First-principles data

tetragonal AsBaNi2P (P4mm), magnetic moments reversed on every other (110) plane | TPSS (remark: doubtful: it includes the strain energy of another functional's geometry) | E − E(FM start): 10.92 meV per Ni atom
rhombohedral GePbSSe (R3m) | GW (G₀W₀@PBE) | computed Eg (direct): 0.237 eV
ilmenite-type LiNbO3 | DFT-PBE | ΔEf: -2.54 eV/atom; vs expt.: LiNbO3 (R3c): formation enthalpy -1338 kJ/mol
trigonal lithium tin nitride Li2SnN2 (P-3m1), +2.25% [0001]/[1-100] shear strain | r2SCAN+rVV10 | lowest zone-center optical phonon frequency (negative if imaginary): 259.8 cm⁻¹
orthorhombic lanthanum indium aluminum antimonide La2InAl2Sb (Imm2), (001) biaxial strain, ε∥ = -3%, ε⊥ = 0 | DFT-r2SCAN | strain energy: 22.17 meV per atom | average in-plane stress (tensile positive): -4.665 GPa
SSeSn, free-standing 2D crystal | MS2 (remark: doubtful) | ionization potential (IP): 6.28 eV
tetragonal barium nickel sulfide BaNiS2 (P4/nmm), [110] axis strained uniaxially by +2% | PET-MAD-S 1.6 (machine-learned potential) | strain energy: 3.628 meV per atom | uniaxial stress (+ tensile, − compressive): 2.637 GPa
tetragonal BaBr2ClCs (P4/mmm) | DFT (LDA) (remark: without LO-TO splitting) | maximum zone-center phonon frequency (no LO-TO splitting): 248 cm⁻¹
cubic Ru-Cu compound Ru2Cu (Fm-3m) | DFT-PBEsol | lowest zone-center optical phonon frequency (negative if imaginary): 96.42 cm⁻¹
kesterite Cu2O4SnZn | MACE-MPA-0 (machine-learned potential) | volume: 13.2 Å3/atom
AuCuSnBi (P3m1) | WC | near-Fermi-level density of states (DOS, window half-width ≈ 0.2 eV): 0.436 states/eV per atom
marcasite-type RuTe2 (Pnnm) | DFT-PBE | computed energy gap: 0.34 eV; vs expt.: RuTe2 (Pa-3): band gap 0.39 eV (single crystal, optical absorption)
trigonal yttrium lutetium aluminum oxide YLuAl2O6 (P-3m1) | DFT-PBEsol | lowest zone-center optical phonon frequency (negative if imaginary): 96.19 cm⁻¹
trigonal MoNbSSe3 (P3m1) | GFN1-xTB (tight binding) | near-Fermi-level density of states (DOS, window half-width ≈ 0.2 eV): 0.779 states/eV per atom
SrAl4 (I4/mmm) | DFT-r2SCAN | density: 2.926 g/cm3 | average nearest-neighbor distance ⟨dNN⟩: 2.799 Å | unit-cell edge length a: 4.451 Å | lattice parameter c: 11.20 Å | ⟨d⟩ from the Sr site to its 16 NNs: 3.493 Å; vs expt.: density 2.948 g/cm³ (X-ray density), a = 4.462 Å (BaAl4 type)
Hf4WC5 (R-3m) | DFT-PBEsol | near-Fermi-level density of states (DOS, window half-width ≈ 0.2 eV): 0.205 states/eV per atom
alpha-O3W (P4/nmm), ε_biax = -2% in the (001) plane | DFT-r2SCAN (remark: without LO-TO splitting) | maximum zone-center phonon frequency (no LO-TO splitting): 1120 cm⁻¹
orthorhombic hafnium niobium titanium silicide HfNbTi2Si4 (Pmmm), (100) biaxial strain, ε∥ = +1.6%, ε⊥ = 0 | PET-OMat-S (machine-learned potential) | strain energy: 7.421 meV per atom | average in-plane stress (tensile positive): 4.569 GPa
CdPtH6 (R-3m) | PET-MAD-S 1.6+D3(BJ) (machine-learned potential) | ΔEf: 0.08 eV/atom
trigonal MoReS3Te (P3m1) | LAK | total magnetic moment per atom: 0.15 μB per atom
tetragonal rubidium potassium hydride RbKH2 (P4/mmm) | WC | effective mass of electrons: 0.51 m_0
InGaAl2O6 (Cm), +3% biaxial strain in the (010) plane, other dimensions held | DFT-PBEsol | mh* (harmonic average over directions): 3.140 m_0 | strain energy: 21.56 meV per atom | average in-plane stress (tensile positive): 10.40 GPa
tetragonal manganese copper nitride MnCu3N (P4/mmm) | SevenNet-l3i5 (machine-learned potential) (remark: not the ground state) | ΔEf: 0.05 eV/atom
rhombohedral scandium aluminum nitride Sc4AlN5 (R-3m) | PET-OMAD-S (machine-learned potential) (remark: without LO-TO splitting) | maximum zone-center phonon frequency (no LO-TO splitting): 681 cm⁻¹